Computed values

BaMg2As2O8 (R-3, no. 148); r2SCAN; effective mass of electrons 0.45 mₑ
zinc telluride (ZnTe) (P6_3mc, no. 186); PBEsol; lowest optical-branch frequency at the BZ center (negative for an imaginary mode) 17.03 cm-1
Cr2InGaO6 (Pm); WC (remark: doubtful: it includes the strain energy of another functional's geometry); ΔHf -1.80 eV atom⁻¹
SrPbAlNbO6 (F-43m); HSE06; ΔHf -2.69 eV atom⁻¹
K2Sb2STe2Se (P1); HSE06; effective mass of electrons 0.39 mₑ
Al2Se5 (I4/m, no. 87); SCAN+rVV10; ΔHf -0.66 eV atom⁻¹
Ti2CS (R3m); PBEsol (remark: doubtful: the average over energy may be far from the value at the Fermi level itself, and can even change the other way); density of states within about 0.2 eV of the Fermi energy 0.162 states/eV per atom
orthorhombic perovskite lanthanum gallate; PBEsol; V/N 11.7 A^3/atom [lab value: volume 11.74 Å³/atom (diffraction)]
ScHfRh2 (Fm-3m, no. 225); r2SCAN; calculated E_gap 0.00 eV
In3B2As5 (R3m, no. 160); r2SCAN (remark: without LO-TO splitting); highest-frequency Γ mode without LO–TO splitting 640 cm-1
ordered HgSe0.5Te0.5 (P3m1, no. 156), at 0.5 GPa; r2SCAN; lowest optical-branch frequency at the BZ center (negative for an imaginary mode) 14.40 cm-1
ScCo3B2 (P6/mmm), +2% uniaxial strain along [11-20]; HSE06; V/N 10.0 A^3/atom [lab value: unstrained ScCo3B2 (P6/mmm): volume 10.23 Å³/atom (diffraction)]
Pb4S2SeTe (C2/m, no. 12); PBEsol (remark: doubtful); effective mass of electrons 0.12 mₑ
CsLaIn2I6 (R3); PBEsol; V/N 48.2 A^3/atom
TaTi2C2N (P3m1, no. 156); PBEsol; basal-plane ρλ 9.096 10⁻¹⁶ Ω m²; ρλ figure of merit for c-axis transport 11.61 10⁻¹⁶ Ω m²; Voigt-Reuss-Hill Poisson ratio ν_VRH 0.218; longitudinal sound velocity vl (polycrystalline) 8.038 km s⁻¹; transverse wave speed cT in a polycrystalline solid 4.827 km s⁻¹; θD from elastic constants 734.9 K
NaGaGeSe3S (P1); HSE06; ΔHf -0.72 eV atom⁻¹